Q: What does hybrid DFT (HSE06) give for chalcopyrite copper aluminum sulfide (No. 122) (-3% isotropic strain within the (110) plane)?
A: The theoretical minimum direct band gap is 2.911 eV, the energy difference ΔE with respect to the unstrained lattice is 16.24 meV/atom and the mean in-plane stress σ∥ (positive = tensile) is -4.689 GPa.
In the lab, unstrained CuAlS2 (chalcopyrite, I-42d) shows a band gap of 3.5 eV.

Q: What does DFT-LDA give for tetragonal PdPtCuTa (No. 119)?
A: The near-Fermi-level density of states (DOS, window half-width ≈ 0.2 eV) is 0.859 states/eV per atom and the mean magnitude of the group velocity on the Fermi surface is 2.492 10⁵ m/s.

Q: What does MACE-MPA-0+D3(BJ) (machine-learned potential) give for Cs2PbZn2O4 (C2/m)?
A: The ΔHf is -1.38 eV atom⁻¹.

Q: What does DFT (r2SCAN) give for orthorhombic AgAuZr2 (No. 65)?
A: The lowest optical phonon frequency at Γ (imaginary shown as negative) is 64.62 cm⁻¹.

Task: estimate the SevenNet-l3i5 (machine-learned potential) result for trigonal Cd2MgS2Te (No. 156) (+4.5% isotropic strain within the (0001) plane).
Answer: atomic volume 29.9 Å³/atom

Task: estimate the DFT (PBEsol) result for rhombohedral LaFeO3 (R-3c) (at 7.5 GPa).
Answer: magnetic moment 0.53 μB/atom
Experiment gives LaFeO3 (orthorhombic perovskite, Pnma) at ambient pressure a saturation moment per atom of 0.0088 μB (single crystal, in a saturating field, weak ferromagnetic moment of canted antiferromagnet, bulk).

Task: estimate the DFT (r2SCAN) result for tetragonal CuCdPt2 (No. 123).
Answer: resistivity ρ at 300 K 4.1 uOhm cm

Task: estimate the DFT (PBEsol) result for monoclinic NbScS4 (No. 12) (remark: doubtful).
Answer: mean electronic dielectric constant ε∞ 12.49 and long-wavelength index of refraction (isotropic average) 3.534

Q: What does rev-vdW-DF2 give for orthorhombic PtSnS2Se2 (No. 44)?
A: The atomic volume is 24.3 Å³/atom.

Task: estimate the DFT (PBEsol) result for tetragonal SnZrHf (No. 107) (remark: without LO-TO splitting).
Answer: highest phonon wavenumber at q = 0 (without LO–TO splitting) 191 cm⁻¹

Task: estimate the DFT (r2SCAN) result for trigonal ScCsGeBr6 (No. 149).
Answer: atomic volume 39.4 Å³/atom

Q: What does r²SCAN+rVV10 give for orthorhombic CuCo2Mg3 (No. 65)?
A: The ΔHf is 0.25 eV atom⁻¹.

Q: What does hybrid DFT (HSE06) give for rhombohedral PbIn2BaO6 (No. 148)?
A: The atomic volume is 17.4 Å³/atom.

Task: estimate the SevenNet-l3i5 (machine-learned potential) result for Heusler GaMnCo2 (No. 225) (remark: without LO-TO splitting).
Answer: highest phonon wavenumber at q = 0 (without LO–TO splitting) 240 cm⁻¹
In experiments on GaMnCo2 (Fm-3m), the highest zone-centre phonon is 260 cm⁻¹ (film, room-temperature infrared reflectance and transmittance).

Task: estimate the DFT (r2SCAN) result for trigonal BiCdCsBr6 (No. 149).
Answer: lowest optical phonon frequency at Γ (imaginary shown as negative) 24.80 cm⁻¹, mean electronic dielectric constant ε∞ 3.194, long-wavelength index of refraction (isotropic average) 1.787 and linear birefringence (e-ray index minus o-ray index) -0.190

Q: What does DFT (r2SCAN) give for orthorhombic BiCs4AsSb4 (No. 42)?
A: The ρ is 4.417 g cm⁻³, the average nearest-neighbor distance is 3.203 Å, the length of lattice vector a is 10.12 Å, the unit-cell edge length b is 11.40 Å, the unit-cell edge length c is 16.98 Å and the average Cs-site bond length (first coordination sphere) is 4.057 Å.